Calculated properties

Formula, Symmetry, Theory, Cell volume per atom [A^3/atom], experimental value
BaNb7O9, P4/mmm, r²SCAN, 12.9, volume 12.86 Å³/atom (diffraction)
stannite Cu2CdSnS4, I-42m, HSE, 21.5, -
BaNb4O10, No. 1, r²SCAN, 13.6, -
YHf2Ga9, No. 123, r²SCAN, 17.5, -
Sr5Bi2Te2S6, No. 164, r²SCAN, 29.6, -
GaMoF6, No. 148, r²SCAN+U, 12.7, -
ordered Hf0.75Zr0.25C, No. 221, r²SCAN, 12.6, -
CeCu4Ga4Al4, No. 139, r²SCAN, 15.3, -
NaRh6Sb4, No. 187, r²SCAN+rVV10, 17.7, -
Ca3Rh4Ge4, No. 71, r²SCAN, 19.5, -
YRu2Si2, No. 139, r²SCAN, 16.6, -
In2TeS4, I4/m, HSEsol, 25.5, -
RbCuO2, No. 63, r²SCAN, 19.6, volume 19.50 Å³/atom (diffraction)
Sc2GeSe, R-3m, r²SCAN, 20.9, -
russellite bismuth tungstate, -, r²SCAN, 13.9, volume 13.55 Å³/atom (diffraction)
Sc6ReO12, No. 148, r²SCAN, 11.3, -
Ca2ZrO4, No. 55, r²SCAN, 13.2, -
Bi2Ge3O9, No. 176, r²SCAN+rVV10, 14.7, volume 14.86 Å³/atom (diffraction)
MnPd4, No. 87, r²SCAN, 14.9, -
GeSCl2, No. 52, r²SCAN, 30.8, -
Rb2BaO2, No. 14, PBE0, 26.3, -
Ta3Mn2, No. 123, r²SCAN, 14.9, -
neodymium tantalate (NdTaO4), No. 14, HSE, 13.2, NdTaO4 (C2/c): volume 13.06 Å³/atom (diffraction)
langbeinite-type Rb2Ca2Be3F12, -, r²SCAN, 15.2, -
CuSbS, No. 62, HSE, 22.9, -
La2ZnO4, No. 64, r²SCAN+rVV10, 13.9, -
Hf2Zr2O, No. 123, r²SCAN, 18.5, -
LaMg4Cu, P-62m, revTPSS, 22.9, -
Sr2Cd15Sn2, No. 166, r²SCAN, 24.0, -
CaLa2Ru6P6, No. 71, r²SCAN, 17.4, -
AgMg2GaSe4, No. 121, r²SCAN+rVV10, 25.2, -
AcVO3, Pm-3m, r²SCAN, 12.4, -